DFT results

HSE06 run on BaGa2O4 [P63] finished: calculated energy band gap = 4.84 eV
DD-r2SCANH with spin-orbit coupling run on orthorhombic Cu1 K2 Nb1 S4 [Fddd] finished: calculated energy band gap = 3.73 eV
HSE06 run on cubic Dy2 O7 Sn2 [Fd3̄m] (remark: 4f levels left out) finished: calculated energy band gap = 4.54 eV
HSE06 run on cubic Ag1 Al5 S8 [F4̄3m] finished: calculated energy band gap = 2.39 eV
HSE06 run on triclinic N4 Sr4 Zr1 [P1̄] finished: calculated energy band gap = 1.76 eV
evGW0 run on trigonal Ga2 S3 [P3̄m1] finished: calculated energy band gap = 1.16 eV; vs observed: Ga2 S3 (Cc): band gap 3.2 eV
HSE06 run on MgHg2S3 [Imm2] finished: calculated energy band gap = 1.54 eV
HSE06 run on rhombohedral In2 Mg3 Se6 [R3̄m] finished: calculated energy band gap = 1.57 eV
r2SCANh run on orthorhombic perovskite LaScO₃ finished: calculated energy band gap = 5.51 eV; vs observed: band gap 6.0 eV (onset of optical conductivity)
HSE06 run on LiNbO3-type ZnTiO₃ finished: calculated energy band gap = 4.56 eV; vs observed: ZnTiO3 (R-3): band gap 3.1 eV
evGW0 run on orthorhombic ordered Ga₀.₂Al₀.₈Sb [Imm2] finished: calculated energy band gap = 1.81 eV; vs observed: Ga0.2Al0.8Sb (alloy, F-43m): band gap 1.49 eV (300 K, cast ingot, p-type 8.6e17 to 2.8e18 cm-3, optical)
HSE06 run on tetragonal Ba1 Ca1 O6 Ti2 [I4mm] finished: calculated energy band gap = 3.67 eV